Simulation summary

rigid-ion Morse (force field) predicts that GeO₆Si₂ [C222, no. 21] (ε_biax = +0.75% in the (001) plane) has a ΔE vs. the undeformed cell of 0.681 meV/atom and a ⟨σ∥⟩ (tension positive) of 0.973 GPa.
MACE-MPA-0 (machine-learned potential) predicts that In₄N₅Y [C2/m, no. 12] has a cell volume per atom of 13.4 Å³ per atom.
PET-OMAD-S (machine-learned potential) gives WPN3 [Amm2] (+1% biaxial strain in the (010) plane) a ΔE vs. the undeformed cell of 3.581 meV/atom and a ⟨σ∥⟩ (tension positive) of 4.257 GPa.
GGA-PBEsol predicts that GaN₅Sc₄ [R3̄m, no. 166] has a cell volume per atom of 10.8 Å³ per atom.
GGA-PBEsol gives CoIn₈La₂ [P4/mmm, no. 123] a cell volume per atom of 23.8 Å³ per atom.
PW91 predicts that α-cesium lead tribromide has a calculated minimum direct energy gap of 1.554 eV.
PET-OMat-S (machine-learned potential) predicts that O₆Sc₂SnZn [P6̄m2, no. 187] (under an applied pressure of 8 GPa) has a cell volume per atom of 11.9 Å³ per atom.
GGA-PBE gives O₆Sr₂TiV [P4/mmm, no. 123] (ε_biax = +1.6% in the (100) plane) a net spin moment of 0.10 μ_B/atom.
GGA-PBEsol predicts that TiZrGe [Cmcm] (+2.4% biaxial strain in the (001) plane) (remark: doubtful) has a density of states at the Fermi level of 1.218 states/eV per atom.
revTPSS gives ZrNbRu2Si2 [Pm] (at 4 GPa) an electronic density of states near the Fermi level (within about 0.4 eV) of 0.603 states/eV per atom.
r²SCAN predicts that Co₃GeNiSi₃ [Pm, no. 6] has an average distance from the Co site to its 10 nearest neighbors of 2.486 Å.
DFT-LDA predicts that B₂NP [P6̄m2, no. 187] has a polycrystalline shear modulus in the Voigt-Reuss-Hill approximation of 49.82 GPa, a Hill-averaged Young's modulus of 127.2 GPa, a single-crystal elastic constant C11 of 479.5 GPa, a single-crystal elastic constant C12 of 223.2 GPa, a single-crystal elastic constant C13 of 1.20 GPa and a single-crystal elastic constant C33 of 31.93 GPa.
r²SCAN predicts that ScLuAl2S6 [P21/c] has a mh* (harmonic average over directions) of 0.694 mₑ.
GGA-PBEsol predicts that TaVC2 [P4/mmm] has a B0 of 328 GPa.
Experimentally, Si0.5Ge0.5 (alloy, amorphous) has an optical gap of 1.43 eV (film, hydrogenated a-Si,Ge:H, about 50 at.% Ge, magnetron sputtered, Tauc plot). WC gives SiGe [P-3m1] (-3% uniaxial strain along [0001]) a calculated bandgap energy of 0.24 eV.
GGA-PBE predicts that Ag₂Al₃Co₂ [Cm, no. 8] has an electronic density of states near the Fermi level (within about 0.2 eV) of 0.497 states/eV per atom.
As measured, GeO2 (rutile, P42/mnm) has a band gap of 4.68 eV (10 K, optical absorption). HSE06@PBE gives germanium oxide (GeO₂) [Pccn, no. 56] a calculated minimum direct energy gap of 5.199 eV.
GGA-PBEsol gives Ge₄Pb [I4̄m2, no. 119] (ε_biax = +1.2% in the (001) plane) a ΔE vs. the undeformed cell of 1.990 meV/atom and a ⟨σ∥⟩ (tension positive) of 1.007 GPa.
HSE06@PBE gives an ultrathin sheet of MoSTe (isotropic in-plane strain of -1%) (remark: doubtful) an ionisation energy of 4.64 eV.
GGA-PBE gives cubic SrSnO3 [Pm-3m] (remark: without LO-TO splitting) a top zone-centre optical mode of 633 cm^-1.
HSEsol gives SnHfS3 [Pnma] a calculated minimum direct energy gap of 1.429 eV.
SevenNet-l3i5 (machine-learned potential) gives C₅Si₄Sn [R3m, no. 160] (ε_biax = +0.5% in the (0001) plane) a cell volume per atom of 11.7 Å³ per atom.
PET-OMat-S (machine-learned potential) gives B₈FeMn [P2/m, no. 10] a cell volume per atom of 7.2 Å³ per atom.
GGA-PBEsol gives Fe2PtNi5 [P4/mmm] (-0.5% uniaxial strain along [001]) an a-axis length of 3.580 Å, a c-axis length of 7.035 Å, a density of 11.06 g/cm3, a mean nearest-neighbour distance of 2.476 Å, a smallest first-neighbour distance of nickel of 2.457 Å and a maximum distance from Ni to its first-shell neighbors of 2.563 Å.